Within r2SCAN+U, Zn2WO4 (C2/c) is found to have a κL along a at 300 K (BTE, r2SCAN+U) of 1.73 W/(m K), a lattice contribution to the thermal conductivity along b at 300 K (Peierls–Boltzmann equation, r2SCAN with a Hubbard U correction) of 0.93 W/(m K), a r²SCAN+U Boltzmann transport lattice thermal conductivity κ_lat along [001] at 300 K of 2.25 W/(m K), a lattice thermal conductivity along the most conductive direction at 300 K (BTE, r2SCAN+U) of 2.32 W/(m K), a r2SCAN+U BTE phonon MFP at 50% thermal conductivity accumulation at 300 K of 13.1 nm and an orientation-averaged κph at 300 K with all elements monoisotopic (Boltzmann transport, r2SCAN with a Hubbard U correction) of 1.67 W/(m K).
Within r2SCAN+rVV10, CuIn2AsTe2 (Cm) is found to have a calculated density of 5.88 g/cm^3, an energy relative to competing phases of 18 meV per atom and a cohesive energy (E_coh) of 3.24 eV per atom.
Sr2Ti6O11N2 (Cm) was studied in r2SCANh, where its calculated bandgap equals 3.0 eV.
Within HSE, antiperovskite Ca3SnO is found to have a calculated Eg^dir of 0.37 eV.
LaMg4Pd (Cmcm) was studied in r²SCAN, where its E_form equals -0.3 eV per atom.
Within r²SCAN, PdAg7 (Fm-3m) is found to have an E_form of 0.0 eV per atom.
CaF2 (Fm-3m) was studied in G0W0@r2SCAN, with spin-orbit coupling where it matters, at 300 K, where its hole DOS effective mass (G0W0) equals 7.84 m₀.
The (101) surface of stannite Cu2HgGeS4 (I-42m) was studied in r²SCAN, where its γ_surf equals 0.5 J m⁻².
PtAs (P-3m1) was studied in the bands' velocities (r2SCAN, with PBEsol's spin-orbit correction), where its ωp (r2SCAN + SOC correction, if any) equals 6.46 eV.
ordered AgGaSe1.5S0.5 (C2) was studied in phonons at Γ and the response to a field (r2SCAN), where its AMSET input static dielectric constant ε0 equals 10.3 and its effective PO phonon energy ħω_PO equals 25 meV.
Nb3Ni2Si (Fd-3m) was studied in GGA-PBEsol, where its net magnetic moment μ equals 0.0 μB/atom.
Within harmonic phonons (r2SCAN+U, with PBEsol+U's Born charges), Cu5O2(AsO4)2 (P-1) (element: Cu) is found to have a r2SCAN+U rms vibrational amplitude of Cu per Cartesian direction at 0 K of 0.0443 angstrom and a r2SCAN+U rms vibrational amplitude of Cu per Cartesian direction at 298 K of 0.094 angstrom.
BaAl2O(BO3)2 (R32) was studied in HSE (remark: without LO-TO splitting), where its highest phonon wavenumber at q = 0 (without LO–TO splitting) equals 1306 cm^-1.
Within r²SCAN, Zr4CN (I41md) is found to have a line resistivity at 8 nm linewidth and 300 K (square cross-section, r2SCAN with any spin-orbit coupling correction) of 51.7 μΩ cm, a Drude momentum relaxation time of electrons at 300 K in r2SCAN, with any spin-orbit coupling correction included of 10.5 fs, an electrical resistivity due to phonon scattering at 77 K in the Ziman approximation, using r2SCAN with any correction for spin-orbit interaction of 4.56 μΩ cm, an ωp (r2SCAN + SOC correction, if any) of 3.31 eV, a temperature coefficient of resistivity (TCR) due to electron-phonon scattering at 300 K of 0.411 % per K and a maximum-to-minimum directional resistivity ratio from r2SCAN with any spin-orbit coupling correction of 1.22.
Within GGA-PBEsol, Sc7Ru2Te2 (Imm2) is found to have a net magnetic moment μ of 0.0 μB/atom.
Within r2SCAN+rVV10, AgGa5Te8 (P-42m) is found to have an atomic volume of 31 Å^3/atom.
Within HSE, Pb7SnTe8 (Fm-3m) (remark: without spin-orbit coupling) is found to have a calculated bandgap of 0.7 eV.
Within r²SCAN, Na2Zn2O3 (P21/c) is found to have a shear modulus G of 34 GPa and a Young's modulus E of 89 GPa.
Within r2SCAN+U, with HSE06's ε∞, brannerite-type CuV2O6 (C2/m) is found to have a highest optical phonon frequency for q → 0 including the nonanalytic term of 986 cm^-1.
NaLiMgS2 (P3m1) was studied in TASK, where its calculated offset of the lowest direct gap above the band gap from the TASK meta-GGA equals 0.00 eV.
TaMo2O6 (P42/mnm) was studied in HSE, where its calculated bandgap equals 1.1 eV.
Tm5Pt2Te2 (Cmcm) was studied in HSE, where its atomic volume equals 26 Å^3/atom.
trirutile Cr2MoO6 was studied in r2SCAN+U, at 300 K with vibrations, where its atomic volume at 300 K with phonon contributions (r2SCAN+U) equals 10.41 Å^3/atom.
CuFeO3 (R-3) was studied in HSE, where its HSE06 BTE mean free path Λ50 at 50% thermal conductivity accumulation at 300 K equals 60.5 nm and its relative contribution of four-phonon processes to the scattering of heat-carrying modes at 300 K, from the Boltzmann transport equation with HSE06 equals 4.2 %.
Within r²SCAN, Ho4PdZn3 (P4/mmm) is found to have a bulk modulus B of 75 GPa.
ordered Mg0.25Cd0.75Se (P-43m) (temperature: 300) was studied in r2SCAN+rVV10, where its maximum directional lattice thermal conductivity at 300 K from the Boltzmann transport equation with r2SCAN equals 4.76 W/(m K), its average lattice thermal conductivity κL at 300 K without isotope scattering (Boltzmann transport equation, r2SCAN) equals 4.82 W/(m K), its 4ph scattering rate Γ_4ph normalised by the total rate for heat-carrying modes at 300 K (BTE with r2SCAN force constants) equals 25.0 %, its phonon mean free path at 50% cumulative lattice thermal conductivity at 300 K (BTE, r2SCAN) equals 105.9 nm, its lattice thermal conductivity κa at 300 K from r2SCAN BTE calculations equals 4.76 W/(m K) and its lattice thermal conductivity along the b axis at 300 K (BTE, r2SCAN) equals 4.76 W/(m K).
Within r2SCAN, of the electrons alone, at long wavelengths, CaHo2ZrN4 (Fmm2) is found to have a Δn of 0.107 and a RI of 2.861.
ordered YMg0.5Zn1.5 (P-3m1) was studied in r²SCAN, where its calculated density equals 5.32 g/cm^3, its energy relative to competing phases equals 33 meV per atom, its cohesive energy (E_coh) equals 2.75 eV per atom and its electronic density of states at the Fermi level N(EF) equals 0.54 per eV per atom.
Measurements on MgSiO3 (R-3) find a highest zone-centre phonon of 802 cm⁻¹ (powder, 293 K, Raman spectroscopy). MgSiO3 (P-1) (element: Mg) was studied in a learned potential, harmonic, on a structure that the potential relaxed and DFT didn't, where its lowest Γ-point optical phonon frequency from a machine-learned potential (negative if imaginary) equals 96 cm^-1, its highest Γ-point phonon frequency without LO-TO splitting (machine-learning potential) equals 1145 cm^-1, its MLIP-predicted frequency of the softest cell-doubling mode (negative for an unstable mode) equals 52 cm^-1, its frequency of the most unstable phonon mode with a machine-learned interatomic potential (negative, or 0 if all modes are stable) equals 0 cm^-1, its MLIP maximum phonon frequency equals 1207 cm^-1 and its first moment of the normalised phonon DOS from a machine-learned potential equals 496 cm^-1.
Na2CuAs (Cmcm) was studied in HSEsol, of the electrons alone, at long wavelengths, where its Δn equals 0.686 and its RI equals 2.844.
YIr2Si2 (I4/mmm) was studied in r²SCAN, where its bulk modulus B equals 188 GPa.
Within r²SCAN, the (201) surface of Mn5Ga2Si (Cmcm) is found to have a γ_surf of 1.6 J m⁻².